## VWC2 (space group P-6m2, no. 187)
GGA-PBE results
atomic volume: 11.5 Å3/atom

## Ga2AlP3 (space group P3m1, no. 156), (0001) plane strained biaxially by -1.2%
GGA-PBEsol results
atomic volume: 19.9 Å3/atom

## Bi2CoNiO6 (space group P4mm, no. 99), uniaxial strain ∥ [001]: -2%
rev-vdW-DF2 results
atomic volume: 11.5 Å3/atom

## TlGaSTe (space group Fmmm, no. 69)
r²SCAN results
atomic volume: 27.3 Å3/atom

## Ti3VNi2Al6 (space group P2/m, no. 10)
PET-OMat-S (machine-learned potential) results
atomic volume: 14.5 Å3/atom

## Li3CuB4C4 (space group P2/m, no. 10)
GGA-PBEsol results
atomic volume: 7.7 Å3/atom

## Zr2Ti2CoPt (space group C2/m, no. 12), (100) plane strained biaxially by +1%
GGA-PBEsol results
atomic volume: 16.7 Å3/atom

## BaAl2SnO6 (space group P4/mmm), at 8 GPa
GGA-PBEsol results
atomic volume: 10.2 Å3/atom

## ordered Sn0.125Si0.375Ge0.5 (space group Amm2, no. 38), (010) plane strained biaxially by -2.4%
GFN1-xTB (tight binding) results
atomic volume: 23.5 Å3/atom

## Sr2ZrPbO6 (space group Pmm2, no. 25)
GGA-PBE results
atomic volume: 15.3 Å3/atom

## WSe2 (space group Pa-3, no. 205)
rev-vdW-DF2 results
atomic volume: 20.0 Å3/atom
lab value: WSe2 (P63/mmc): volume = 20.26 Å³/atom (diffraction)

## Au5Ag (space group P2/m, no. 10), (001) plane strained biaxially by +1.2%
EAM (force field) results
atomic volume: 17.1 Å3/atom